Calculated properties

Compound & Space group & Case & Theory & Remark & Result & measured \\
\hline
SrLi$_{9}$Co$_{2}$ & P6/mmm, no. 191 & - & PBEsol & doubtful & net spin moment 0.16 Bohr magnetons per atom & - \\
BaPbSn2O6 & P4/mmm & - & r2SCAN & doubtful: it includes the strain energy of another functional's geometry & formation energy from the elements -2.07 eV atom⁻¹ & - \\
Mo$_{3}$Nb$_{3}$Al$_{2}$C$_{4}$ & P$\bar{3}$m1, no. 164 & -0.5% uniaxial strain along [11-20] & PET-MAD-S 1.6 (machine-learned potential) & - & atomic volume 12.9 A^3/atom & - \\
ZrPt$_{6}$Si$_{6}$ & P6/mmm, no. 191 & - & r2SCAN & - & formation energy from the elements -0.42 eV atom⁻¹ & - \\
Ba$_{3}$Ti$_{2}$SnO$_{9}$ & Amm2, no. 38 & +1.6% uniaxial strain along [001] & PBE & - & maximum first-shell Ti–neighbour separation r$_{max}$ 2.234 angstrom; mean transverse normal strain -0.183 % & - \\
LuTaCl$_{8}$ & P2, no. 3 & - & PBE+D3(BJ) & doubtful & average electron effective mass 2.35 m_e & - \\
HfCo$_{2}$Si$_{2}$ & I4/mmm, no. 139 & - & r2SCAN & - & average DOS within approximately ±0.2 eV of the Fermi level 0.413 states/eV per atom & - \\
Hf$_{3}$NbO$_{8}$ & P$\bar{4}$m2, no. 115 & - & PBEsol & doubtful: the average over energy may be far from the value at the Fermi level itself, and can even change the other way & average DOS within approximately ±0.4 eV of the Fermi level 0.259 states/eV per atom & - \\
Ni$_{3}$Cu$_{5}$ & Cm, no. 8 & +1.5% biaxial strain in the (001) plane & PBE & doubtful & average DOS within approximately ±0.2 eV of the Fermi level 0.777 states/eV per atom & - \\
ordered Si$_{2.5}$Ge$_{0.5}$N$_{4}$ & Pm, no. 6 & - & HSE06+D3(BJ) & - & computed direct band gap 5.648 eV & - \\
PtPdSi & F-43m & - & PET-MAD-S 1.6 (machine-learned potential) & - & bulk modulus B 175 GPa & - \\
Zr$_{2}$TiWSi$_{4}$ & Pmm2, no. 25 & - & r2SCAN+rVV10 & doubtful: it includes the strain energy of another functional's geometry & formation energy from the elements -0.42 eV atom⁻¹ & - \\
Ni$_{2}$CuSn & F$\bar{4}$3m, no. 216 & at 6 GPa & PBE & - & unit-cell parameter a 5.930 angstrom; crystal density 9.546 g/cm3; average nearest-neighbor distance ⟨d$_{NN}$⟩ 2.568 angstrom; shortest Ni nearest-neighbour distance 2.568 angstrom; maximum first-shell Ni–neighbour separation r$_{max}$ 2.568 angstrom; relative volume change -3.694 % & - \\
Cu$_{6}$SeS$_{5}$ & Cm, no. 8 & - & AM05 & - & average DOS within approximately ±0.4 eV of the Fermi level 0.357 states/eV per atom & - \\
zinc-blende mercury selenide & F$\bar{4}$3m, no. 216 & +4.5% biaxial strain in the (001) plane, other dimensions held & PET-OMAD-S (machine-learned potential) & - & softest optical mode frequency at q = 0 (negative if unstable) 97.32 cm-1 & - \\
ordered Mg$_{0.25}$Zn$_{0.75}$O & P3m1, no. 156 & - & PBE & without LO-TO splitting & highest phonon wavenumber at q = 0 (without LO–TO splitting) 571 cm-1 & - \\
CdHgSSe & R3m, no. 160 & -0.5% uniaxial strain along [0001] & PBEsol & - & unit-cell parameter a 4.244 angstrom; unit cell dimension c 20.62 angstrom; crystal density 6.569 g/cm3; average nearest-neighbor distance ⟨d$_{NN}$⟩ 2.559 angstrom; shortest Se nearest-neighbour distance 2.616 angstrom; maximum first-shell Se–neighbour separation r$_{max}$ 2.657 angstrom & - \\
orthorhombic BaI2 & Pnma & - & PBE & - & atomic volume 44.0 A^3/atom & volume 42.18 Å³/atom (diffraction) \\
Ag$_{5}$CuSn$_{2}$ & Pmm2, no. 25 & - & PBE & - & atomic volume 18.7 A^3/atom & - \\
beta-quartz silica & - & - & PBE0@PBE & - & computed direct band gap 8.488 eV & SiO2 (P42/mnm): optical gap 8.75 eV (single crystal, 290 K, optical absorption threshold) \\
TiSi2O6 & C2 & -2% uniaxial strain along [010] & r2SCAN & doubtful & average electron effective mass 7.58 m_e & - \\
Sb$_{4}$Se$_{2}$STe$_{3}$ & Cm, no. 8 & +1.5% biaxial strain in the (010) plane & PBEsol & - & computed band gap 0.00 eV & - \\
mercury peroxide & Pa$\bar{3}$, no. 205 & - & PBE+D3(BJ) & - & softest optical mode frequency at q = 0 (negative if unstable) 40.60 cm-1 & - \\
MoReSe4 & - & sheet, +3% biaxial strain in its plane & PBE & - & work function Φ 4.28 eV & - \\